According to HSE06, Ag$_2$TeI$_4$ (I4/m, #87) (under biaxial strain of +0.8% in the (100) plane) (remark: without LO-TO splitting) has a maximum zone-center phonon frequency (no LO-TO splitting) of 130 1/cm.

According to PET-MAD-S 1.6+D3(BJ) (machine-learned potential), Al$_2$GeO$_5$ (Cmcm, #63) (remark: without LO-TO splitting) has a maximum zone-center phonon frequency (no LO-TO splitting) of 919 1/cm.

At the PET-OMAD-S (machine-learned potential) level, GaCdPdBa (R3m, #160) (-1% strain applied along the [0001] axis) (remark: without LO-TO splitting) shows a maximum zone-center phonon frequency (no LO-TO splitting) of 174 1/cm.

According to optB86b-vdW, Cl (Cmce) (at 8 GPa) (remark: without LO-TO splitting) has a maximum zone-center phonon frequency (no LO-TO splitting) of 447 1/cm. Experimentally, Cl (Cmce) at ambient pressure has a highest zone-centre phonon of 539 cm⁻¹ (Raman spectroscopy).

At the r2SCAN level, AuNb$_7$ (P4/mmm, #123) (4 GPa) (remark: without LO-TO splitting) shows a maximum zone-center phonon frequency (no LO-TO splitting) of 250 1/cm.

According to r2SCAN, NiCuBa$_2$Ge$_6$ (Amm2, #38) (remark: without LO-TO splitting) has a maximum zone-center phonon frequency (no LO-TO splitting) of 212 1/cm.

According to PBEsol, AlGaY$_3$N$_5$ (R3m, #160) (remark: without LO-TO splitting) has a maximum zone-center phonon frequency (no LO-TO splitting) of 753 1/cm.

At the MACE-MPA-0 (machine-learned potential) level, MnWO4 (P-1) (on the lattice of CuWO4) (remark: without LO-TO splitting) shows a maximum zone-center phonon frequency (no LO-TO splitting) of 872 1/cm. Measurements on unstrained MnWO4 (wolframite, P2/c) find a highest zone-centre phonon of 885 cm⁻¹ (298 K, highest Raman-active mode, Ag; infrared modes not listed, Raman spectroscopy).

At the PBEsol level, AgLaSi (I4$_1$md, #109) (under biaxial strain of -1.2% in the (001) plane) (remark: without LO-TO splitting) shows a maximum zone-center phonon frequency (no LO-TO splitting) of 311 1/cm.

According to SevenNet-0+D3(BJ) (machine-learned potential), AlAcSrO$_4$ (I4mm, #107) (remark: without LO-TO splitting) has a maximum zone-center phonon frequency (no LO-TO splitting) of 631 1/cm.

At the PBEsol level, CdSrBaF$_6$ (Imm2, #44) (remark: without LO-TO splitting) shows a maximum zone-center phonon frequency (no LO-TO splitting) of 350 1/cm.

At the PBEsol level, BiSc$_2$NaO$_6$ (R3, #146) (4 GPa) (remark: without LO-TO splitting) shows a maximum zone-center phonon frequency (no LO-TO splitting) of 665 1/cm.

At the PBEsol level, AlGa$_3$As$_2$Sb$_2$ (R3m, #160) (-2% strain applied along the [1$\bar{1}$00] axis) (remark: without LO-TO splitting) shows a maximum zone-center phonon frequency (no LO-TO splitting) of 357 1/cm.

According to r2SCAN, InSc$_2$YN$_4$ (P4/mmm, #123) (under biaxial strain of +2% in the (001) plane) (remark: without LO-TO splitting) has a maximum zone-center phonon frequency (no LO-TO splitting) of 551 1/cm.

According to PBEsol, TiBaF$_6$ (Fm$\bar{3}$m, #225) (remark: without LO-TO splitting) has a maximum zone-center phonon frequency (no LO-TO splitting) of 621 1/cm.

According to PBEsol+D3(BJ)-ATM, Ga$_2$MgS$_4$ (P$\bar{4}$2m, #111) (remark: without LO-TO splitting) has a maximum zone-center phonon frequency (no LO-TO splitting) of 375 1/cm.